First-principles data

- magnesium cadmium zinc oxide (MgCd2Zn3O6) [R3]: r²SCAN lattice parameter along the a axis 5.815 Å, lattice constant c 16.17 Å, density 5.696 g/cm³, average distance from each atom to its closest neighbor 1.996 Å
- PdAuIn2 [P-3m1]: PET-OMat-S (machine-learned potential) elastic stiffness constant C44 25.22 GPa, Poisson's ratio (Hill) 0.415
- Ag1 Cd1 Cu1 S4 Sn1 [I-4]: MACE-MPA-0 (machine-learned potential) formation energy per atom -0.39 eV per atom
- indium aluminum arsenide (InAl3As4) [P3m1]: SevenNet-l3i5 (machine-learned potential) formation energy per atom -0.41 eV per atom
- PbSi5C4Ge2 [P3m1]: LAK V/N 15.3 Å³/atom
- P1 Sc3 Te2 [I4/mmm]: r²SCAN elastic stiffness constant C33 65.51 GPa, elastic stiffness constant C44 32.95 GPa, Poisson's ratio (Hill) 0.235, aggregate compressional wave velocity V_P 4.772 km s⁻¹, transverse wave speed c_T in a polycrystalline solid 2.810 km s⁻¹, θ_D from the mean sound velocity 323.6 K
- Y2NiZnC [P4/mmm]: GGA-PBEsol electrical resistivity at 300 K 35.5 uOhm cm
- Ta-Mo compound Ta5Mo [P4/mmm]: SOGGA DOS near E_F (about ±0.4 eV) 1.118 states/eV per atom
- Cu2Al3 [P-3m1], on the lattice of Ru2Al3: optPBE-vdW DOS near E_F (about ±0.2 eV) 0.327 states/eV per atom
- SrPbLaTaO6 [Cm], on the lattice of BaSrLaTaO6: HSE theoretical E_g^dir 4.671 eV
- calcium aluminum oxide (Ca3AlO) [Pm-3m], -1% [110] uniaxial strain: HSE03 (remark: doubtful: the k-mesh, or the interpolation on it, may be too coarse; without LO-TO splitting) highest optical phonon frequency at Γ 288 1/cm
- Br2 Cl1 Cs3 [Cmcm]: r²SCAN V/N 46.7 Å³/atom
- B2 Ga1 O1 S5 Sr1 [P1]: GGA-PBEsol transverse wave speed c_T in a polycrystalline solid 2.477 km s⁻¹, θ_D from the mean sound velocity 312.0 K
- 2H-InAs, -1.6% [0001] uniaxial strain: LAK V/N 29.7 Å³/atom [observed: unstrained InAs (F-43m): volume = 27.79 Å³/atom (diffraction)]
- potassium tantalum niobium oxide (K2TaNbO6) [Imm2], ε_biax = +2% in the (010) plane: GGA-PBEsol V/N 13.1 Å³/atom
- Cr1 Mo2 S2 Se4 [P3m1]: HSE (remark: not the ground state; doubtful: it includes the strain energy of another functional's geometry) formation energy per atom -0.55 eV per atom